DFT results

zinc selenite (Pnma) by HSE06 => calculated E$_{gap}$ 5.11 eV
hexagonal barium chloride by HSE06@PBE => calculated E$_{gap}$ 5.83 eV
Na$_{2}$CuInP$_{2}$, (001)-oriented film, approximately 7 Å thick by PBE => calculated E$_{gap}$ 0.16 eV
In$_{3}$P$_{2}$As (I4/mmm) by LDA => calculated E$_{gap}$ 0.00 eV
CdHgIr2O6 (Amm2) by HSE06 => calculated E$_{gap}$ 0.00 eV
Li$_{2}$LuCl$_{5}$ (I4/m) by HSE06@PBE => calculated E$_{gap}$ 6.41 eV
SrCd$_{2}$P$_{2}$ (C2/m) by PBEsol => calculated E$_{gap}$ 0.78 eV [experimental value: SrCd2P2 (P-3m1): band gap = 1.29 eV (a direct gap, at 298 K, by photoluminescence, on a powder)]
Li$_{3}$In (I4/mmm), (100)-oriented surface, film 8.4 angstroms in thickness by vdW-DF-cx => calculated E$_{gap}$ 0.00 eV